crystal, space group, case, experiment, functional, result
GeSi5C5Sn, No. 6, ε_biax = +1% in the (001) plane, -, PBE+D3(BJ), cell volume per atom 13 Å³/atom
CdZnS2, No. 160, -, -, GGA-PBE, calculated bandgap 1.3 eV
MgZnO2, No. 156, ε_biax = +3% in the (0001) plane, Mg0.5Zn0.5O (alloy): band gap 4.5 eV (film), PBE0@PBE, calculated bandgap 4.1 eV
TiWO5, I4mm, at 12 GPa, -, rVV10, cell volume per atom 16 Å³/atom
Y3Sc2AlN6, No. 8, -, -, r²SCAN, E_form -1.8 eV per atom
Cr6BSnSi, P-6, -, -, PET-OMat-S (machine-learned potential), E_form 0.0 eV per atom
CdVAsO6, No. 2, -, -, PET-MAD-S 1.6 (machine-learned potential), shear modulus (VRH average) 45.46 GPa; isotropic Young's modulus in the Voigt–Reuss–Hill (VRH) scheme 106.0 GPa; Poisson's ratio ν_H in the Hill approximation 0.165; longitudinal sound velocity v_l (polycrystalline) 4.692 km/s; transverse elastic wave velocity in the polycrystal 2.971 km/s; Θ_D (elastic) 425.3 K
MgCd3S4, No. 38, -, -, SCAN, calculated bandgap 1.8 eV
BaFe2SnO6, R3, -, -, PBE+U, net magnetic moment μ 0.0 μB/atom
indium monobismuthide, No. 129, -, -, GGA-PBEsol, C33 44.87 GPa; C44 31.23 GPa
BaHfN2, No. 160, ε_biax = -2.4% in the (0001) plane, -, GGA-PBEsol, ΔE vs. the undeformed cell 14.68 meV per atom; direction-averaged in-plane stress σ_ip (positive for tension) -5.171 GPa
Sc3AlN4, No. 166, -, -, GGA-PBEsol, cell volume per atom 10 Å³/atom
AuCdSn2, P-3m1, -, -, GGA-PBE, cell volume per atom 26 Å³/atom
HfTaTi2O8, No. 65, -, -, GGA-PBEsol, E_form -3.1 eV per atom
elemental sodium, No. 229, -, "volume 39.49 Å³/atom (293 K, diffraction)", r²SCAN, cell volume per atom 38 Å³/atom
HfSn2GeO8, Pm, -, -, HSE, calculated bandgap 3.4 eV